compound  symmetry  case  theory  remark  result  expt.
Nb2TaP3  P-6m2, no. 187  vanadium at the niobium position, on 1 of 8 sublattice sites  DFT-PBEsol  doubtful: it includes the strain energy of another functional's geometry  substitutional energy 0.63 eV  -
PbSnTe2  P4/mmm, no. 123  -  r2SCAN+rVV10  -  arithmetic mean of the Voigt and Reuss shear moduli 29.21 GPa; VRH-averaged elastic modulus E 72.26 GPa; formation energy referenced to the Fm-3m phases of SnTe and PbTe 7.316 meV atom⁻¹; Poisson's ratio (Hill) 0.237; v_L (polycrystal) 3.404 km s⁻¹; polycrystalline transverse sound velocity 1.998 km s⁻¹  -
B27 TiSi  -  (1 0 0) surface, 9.8 Å thick layer  DFT-PBE  -  near-Fermi-level density of states (DOS, window half-width ≈ 0.2 eV) 0.576 states/eV per atom  -
Al3CuNiIr  P4mm, no. 99  -  DFT-r2SCAN  -  near-Fermi-level density of states (DOS, window half-width ≈ 0.2 eV) 0.217 states/eV per atom  -
PtRu3  Imm2, no. 44  neutral ruthenium vacancy (next to 3 Pt and 9 Ru), 36-site supercell, μ_Ru at the Ru-rich limit  MACE-MPA-0 (machine-learned potential)  -  E_f 1.89 eV  -
rock-salt PbTe  Fm-3m, no. 225  -  DFT-PBEsol  -  mean atomic volume 33.3 A^3/atom  volume = 33.60 Å³/atom (diffraction)
Zr3CN2  Immm, no. 71  (0 1 0) surface, 9.2 Å thick layer  DFT-PBE  -  work function Φ 2.45 eV  -
Hf3S4Se2  P-3m1  As substituting for Se, 1 in 8  DFT (LDA)  -  calculated E_gap (HOMO-LUMO) 0.000 eV  -
ordered PbS0.8Se0.2  I4/mmm, no. 139  -  PET-MAD-S 1.6 (machine-learned potential)  -  incompressibility 54 GPa  -
Si3Ge  P-4m2  -  DFT-PBE  -  D_calc 3.080 g/cm^3; ⟨d_NN⟩ 2.385 Å; average nearest-neighbor distance around Ge (CN = 4) 2.414 Å; average nearest-neighbor distance around Si (CN = 4) 2.389 Å  -
ordered Hf0.75Zr0.25O2  I-42m, no. 121  neutral oxygen vacancy (next to 2 Hf), 24 atoms/cell  HSE06@PBE  -  calculated largest E_g near the Fermi energy 3.342 eV; calculated E_gap (HOMO-LUMO) 2.036 eV  -
MnFeAl2F10  C2/m  -  SevenNet-l3i5 (machine-learned potential)  -  mean atomic volume 12.5 A^3/atom  -
ordered Sc0.5In0.5N  P3m1, no. 156  (11-20) surface, 3.5 Å thick layer  HSEsol  -  conduction band minimum below the vacuum level 2.67 eV  -
beta-tin Si  I41/amd  -  DFT-PBEsol  doubtful: the k-mesh, or the interpolation on it, may be too coarse  near-Fermi-level density of states (DOS, window half-width ≈ 0.4 eV) 0.383 states/eV per atom  -
ordered Si0.75Ge0.25O2  Cmmm, no. 65  bismuth at the silicon position (site 2 of 2), on 1 of 6 sublattice sites  DFT-PBE  -  substitutional energy 7.19 eV  -
GeSi11  P-4m2, no. 115  boron at the silicon position (site 4 of 6), doped with 9.09% boron  DFT-PBE  -  length of lattice vector a 3.779 Å; cell parameter along the c axis 16.12 Å; mean distance between the dopant and its 4 nearest neighbours 2.129 Å; per-atom volume change ΔV/V_0 -7.148 %  -